tetragonal Cu<sub>2</sub>AlBSe<sub>4</sub> in I-4
functional: HSEsol
lowest ω<sub>opt</sub>(Γ) (< 0 if imaginary): 69.05 1/cm

trigonal NbV<sub>2</sub>SiC<sub>4</sub> in P3m1
functional: PET-OMAD-S (machine-learned potential)
remark: without LO-TO splitting
highest phonon wavenumber at q = 0 (without LO–TO splitting): 749 1/cm

monoclinic Ag<sub>2</sub>CdGeSeTe<sub>3</sub> in Cm, +1% uniaxial strain along [100]
functional: SG4
E<sub>strained</sub> − E<sub>unstrained</sub>: 0.319 meV atom⁻¹
axial stress under uniaxial loading (tensile positive): 0.358 GPa

triclinic Y<sub>2</sub>W<sub>2</sub>O<sub>9</sub> in P-1, on the lattice of La2W2O9
functional: PBEsol
mean nearest-neighbour (NN) spacing: 1.926 Å
average distance from the Y site to its 9 nearest neighbors: 2.517 Å

tetragonal PbSe<sub>2</sub> in I4/mcm
functional: optPBE-vdW
remark: without LO-TO splitting
highest phonon wavenumber at q = 0 (without LO–TO splitting): 247 1/cm

Zn4InGaO7 in P63/mmc, -3.6% biaxial strain in the (11-20) plane, other dimensions held
functional: HSE06
theoretical electronic band gap: 3.00 eV
lab value: Zn4InGaO7 (amorphous): optical gap = 2.85 eV (298 K, nominal target composition, film Zn content differs, Tauc plot)

YSF in P4/nmm
functional: HSE06
ρ: 4.011 g/cm³
mean nearest-neighbour (NN) spacing: 2.659 Å
lattice parameter a: 4.400 Å
unit cell dimension c: 5.986 Å
average distance from the S site to its 4 nearest neighbors: 2.666 Å
lab value: density = 4.79 g/cm³ (tetragonal PbFCl type, X-ray density), a = 3.77, c = 6.8 Å (α (PbFCl type), X-ray powder diffraction)

rhombohedral ordered Ga<sub>0.5</sub>In<sub>0.5</sub>As in R-3m
functional: HSE06
E<sub>form</sub>: -0.05 eV per atom

monoclinic Ca<sub>3</sub>MgPAsI<sub>2</sub> in Pm
functional: PET-MAD-S 1.6+D3(BJ) (machine-learned potential)
V/N: 28.7 Å³ per atom

orthorhombic SrCuO<sub>2</sub> in Cmcm
functional: r2SCAN
distance from Sr to its farthest first-shell neighbor: 2.671 Å

trigonal Hf<sub>2</sub>TiS<sub>2</sub>Se<sub>4</sub> in P3m1
functional: rVV10
remark: without LO-TO splitting
highest phonon wavenumber at q = 0 (without LO–TO splitting): 313 1/cm

Mg5CdZn4Sn2 in I4/mmm, +0.8% biaxial strain in the (001) plane
functional: r2SCAN+D3(BJ)
near-Fermi-level density of states (DOS, window half-width ≈ 0.4 eV): 0.317 states/eV per atom
E<sub>strained</sub> − E<sub>unstrained</sub>: -0.018 meV atom⁻¹
average in-plane normal stress (+ tensile, − compressive): 0.379 GPa

Ti4Pt4Pb3Si in Amm2
functional: PBEsol
remark: doubtful
one-third of the trace of the high-frequency dielectric tensor: 22.80
average κ<sub>L</sub> at 300 K: 7.508 W/(m·K)
mean phonon thermal conductivity κ<sub>ph</sub> at 300 K, excluding phonon-isotope scattering: 7.546 W/(m·K)
direction-averaged n(0): 4.775

1T-PtSe2 in P-3m1
functional: rVV10
near-Fermi-level density of states (DOS, window half-width ≈ 0.4 eV): 0.303 states/eV per atom
largest normal-mode wavenumber at the simulation cell's Brillouin-zone center: 206.1 1/cm

cubic ZrNi<sub>4</sub>Sn in F-43m, on the lattice of ZrNi4Zn
functional: PBEsol
resistivity ρ at 300 K: 56.2 μΩ·cm

wurtzite GaSb
functional: r2SCAN
remark: without LO-TO splitting
highest phonon wavenumber at q = 0 (without LO–TO splitting): 225 1/cm
lab value: GaSb (F-43m): highest zone-centre phonon = 226 cm⁻¹ (by Raman scattering, on a bulk sample)